{"compound": "CMoTiZr", "space_group": "P6₃mc", "method": "DFT (PBE)", "mean density of states in a window of roughly ±0.2 eV centred on EF [states/eV per atom]": 1.150}
{"compound": "AlNi₂Ti", "space_group": "Fm3̄m", "method": "revTPSS", "volume per atom [A^3/atom]": 12.4}
{"compound": "antifluorite Rb2Te", "space_group": "Fm-3m", "system": "-1% uniaxial strain along [001]", "method": "DFT-LDA", "elastic strain energy [meV/atom]": 0.331, "σ_uniaxial (tensile > 0) [GPa]": -0.162}
{"compound": "Na2MoO4", "space_group": "Fd-3m", "method": "r2SCAN meta-GGA", "remark": "doubtful: it includes the strain energy of another functional's geometry", "formation energy per atom [eV atom⁻¹]": -2.25, "experimental value": "formation enthalpy = -364 kcal/mol (298 K)"}
{"compound": "Cu₂TaTi", "space_group": "Fm3̄m", "method": "DFT (PBEsol)", "elastic stiffness constant C44 [GPa]": 59.42, "direction-averaged Drude plasma frequency [eV]": 3.652, "product of resistivity and electron mean free path, averaged over directions [10⁻¹⁶ Ω m²]": 10.55, "ν_VRH": 0.423}
{"compound": "alpha-AuTi", "method": "rev-vdW-DF2", "calculated band gap [eV]": 0.00}
{"compound": "STeZn₂", "space_group": "P4̄m2", "method": "DFT (PBEsol)", "unit-cell edge length a [Å]": 4.051, "unit cell dimension c [Å]": 5.688, "mass density [g cm⁻³]": 5.166, "mean NN distance [Å]": 2.427, "shortest Te–neighbor distance in the first coordination shell [Å]": 2.586, "maximum first-shell Te–neighbour separation r_max [Å]": 2.586}
{"compound": "CuKNa₂O₂", "space_group": "I4mm", "method": "r2SCAN meta-GGA", "volume per atom [A^3/atom]": 16.7}
{"compound": "LuPbPd₂", "space_group": "Fm3̄m", "system": "in the LuPd₂Sn lattice", "method": "DFT (PBEsol)", "calculated band gap [eV]": 0.00}
{"compound": "HfN₃Zr₂", "space_group": "P3̄m1", "method": "MACE-MPA-0 (machine-learned potential)", "volume per atom [A^3/atom]": 12.0}
{"compound": "C11b PdTi₂", "system": "(001) in-plane biaxial strain of +1.5%, no out-of-plane cell relaxation", "method": "MACE-MPA-0 (machine-learned potential)", "remark": "without LO-TO splitting", "highest Γ-point phonon frequency [1/cm]": 306}
{"compound": "Hg₂SSe", "space_group": "P3m1", "method": "Stillinger-Weber (force field)", "lowest optical phonon frequency at Γ (imaginary shown as negative) [1/cm]": 49.95}
{"compound": "MgO₂Zn", "space_group": "P3m1", "system": "under uniaxial strain of +3% in the [0001] direction", "method": "DFT (PBEsol)", "volume per atom [A^3/atom]": 12.0}
{"compound": "VRuSi", "space_group": "F-43m", "method": "DFT-LDA", "bulk modulus [GPa]": 208}
{"compound": "half-Heusler titanium cobalt antimonide", "system": "+1.2% equibiaxial strain in (001)", "method": "WC", "elastic strain energy [meV/atom]": 4.158, "⟨σ∥⟩ (tension positive) [GPa]": 3.640}
{"compound": "MoN₂Zr", "space_group": "P6̄m2", "method": "MACE-MPA-0 (machine-learned potential)", "remark": "doubtful: it relaxed to a cell whose proportions differ from the given one's by over 8%", "formation energy per atom [eV atom⁻¹]": -0.87}
{"compound": "NiB", "space_group": "Cmcm", "system": "+3% biaxial strain in the (001) plane", "method": "PET-MAD-S 1.6 (machine-learned potential)", "volume per atom [A^3/atom]": 8.2, "experimental value": "unstrained NiB (Cmcm): volume = 8.02 Å³/atom (diffraction)"}
{"compound": "zinc-blende cadmium telluride", "system": "(001) in-plane biaxial strain of +3%, no out-of-plane cell relaxation", "method": "DFT (PBEsol)", "remark": "without LO-TO splitting", "highest Γ-point phonon frequency [1/cm]": 128, "experimental value": "unstrained CdTe (F-43m): highest zone-centre phonon = 141 cm⁻¹ (Raman scattering)"}
{"compound": "Y3MgTl2", "space_group": "P-3m1", "method": "WC", "volume per atom [A^3/atom]": 26.1}
{"compound": "wurtzite ZnSe", "space_group": "P63mc", "method": "r2SCAN meta-GGA", "volume per atom [A^3/atom]": 22.8, "experimental value": "volume = 22.39 Å³/atom (diffraction)"}
{"compound": "B₃GaP₄", "space_group": "P4̄3m", "method": "DFT (PBEsol)", "volume per atom [A^3/atom]": 13.5}
{"compound": "zinc-blende ZnTe", "system": "+1.5% equibiaxial strain in (001)", "method": "DFT (PBE)", "elastic strain energy [meV/atom]": 2.309, "⟨σ∥⟩ (tension positive) [GPa]": 0.869}
{"compound": "AlB2-type ScB2", "space_group": "P6/mmm", "system": "-0.8% biaxial strain in the (10-10) plane", "method": "r2SCAN meta-GGA", "ρ(300 K) [micro-ohm cm]": 8.3, "experimental value": "unstrained ScB2 (P6/mmm): resistivity = 55 μΩ cm (293 K, approximate, read from a figure)"}
{"compound": "CuW₃", "space_group": "Pm3̄m", "method": "DFT (PBEsol)", "ρ(300 K) [micro-ohm cm]": 11.7}